Calculated properties

With r2SCAN+rVV10, we obtain for Hf3ScCsN5 (No. 10) a theoretical band gap of 0.00 eV.
Calculations on PbO (No. 63) (start: r²SCAN) with GW (G0W0 from r2SCAN) yield a theoretical band gap of 3.23 eV. Experimentally, PbO (tetragonal alpha-PbO, P4/nmm) has a band gap of 1.9 eV (optical measurement).
With DD-RSH-CAM with spin-orbit coupling, we obtain for Cd2HgF6 (No. 164) a theoretical band gap of 6.52 eV.
With r2SCAN+rVV10, we obtain for arsenopyrite-type RuSbTe (No. 14) a theoretical band gap of 0.71 eV. Experimentally, it has a band gap of 0.5 eV.
Calculations on CdSrB8O14 (No. 31) with HSE06 yield a theoretical band gap of 5.60 eV.
Calculations on Al2YCsSb2Te2 (No. 164) with HSE06 yield a theoretical band gap of 1.23 eV.
Calculations on AcO4N (No. 190) with HSE06 yield a theoretical band gap of 2.74 eV.
With HSE06, we obtain for SnMgF4 (No. 2) a theoretical band gap of 4.67 eV.
With r2SCAN, we obtain for Al15WZr32C16 (No. 194) a theoretical band gap of 0.00 eV.
Calculations on ZnCdHg2Te4 (No. 82) with HSE06 yield a theoretical band gap of 0.89 eV.
With HSE06, we obtain for Ba4P2S (No. 122) a theoretical band gap of 1.90 eV.
Calculations on BiMgK (No. 129) with HSE06 with spin-orbit coupling yield a theoretical band gap of 0.37 eV. In experiments on it, the band gap is 0.02 eV (single crystal, 5.2 K, scanning tunnelling spectroscopy).
With HSE06 with spin-orbit coupling, we obtain for AlZnCuTe3 (No. 8) a theoretical band gap of 1.64 eV.
With DD-r2SCANH with spin-orbit coupling, we obtain for AgMg6AlSn8B16O48 (No. 148) a theoretical band gap of 4.60 eV.
With HSE06, we obtain for Ni8OSe15 (No. 1) a theoretical band gap of 1.18 eV.
Calculations on AlAgI4 (No. 62) with HSE06 yield a theoretical band gap of 3.77 eV.
Calculations on LaBaGe2 (No. 59) with r2SCAN yield a theoretical band gap of 0.00 eV.
Calculations on GaCsTe2 (No. 140) with HSE06 yield a theoretical band gap of 1.70 eV.
Calculations on TiGaInO5 (No. 62) with HSE06 yield a theoretical band gap of 4.11 eV.
With HSE06, we obtain for SnMgS2 (No. 166) a theoretical band gap of 0.89 eV.
With r2SCANh, we obtain for Ta3AuLu12O28 (No. 3) a theoretical band gap of 2.47 eV.
With r2SCAN, we obtain for LaPt (Cmcm) a theoretical band gap of 0.00 eV. When it is measured, the band gap is 0 eV (a metal, no gap).
Calculations on HfRbAsS (No. 160) with HSE06 yield a theoretical band gap of 0.98 eV.
Calculations on Al16InAg15Se24S8 (No. 1) with r2SCANh yield a theoretical band gap of 1.40 eV.
Calculations on Mg2ZnBeTe4 (Pmn21) with r2SCAN+rVV10 yield a theoretical band gap of 2.43 eV.
With HSE06, we obtain for Zn5Mg2O7 (No. 139) a theoretical band gap of 3.27 eV.
With TASK, we obtain for TiBaO3 (No. 194) a theoretical band gap of 2.66 eV. In experiments on TiBaO3 (P4mm), the band gap is 3.2 eV.
With HSE06, we obtain for Nb2KrF12 (No. 2) a theoretical band gap of 5.59 eV.
Calculations on RbSbO3 (No. 34) with HSE06 yield a theoretical band gap of 3.76 eV.
Calculations on HfRu8Si7 (P4/mmm) with r2SCAN yield a theoretical band gap of 0.00 eV.
With HSE06, we obtain for BPH (R3m) a theoretical band gap of 2.78 eV.
Calculations on PbBa6Ge14Si9O54 (No. 6) with HSE06 yield a theoretical band gap of 4.18 eV.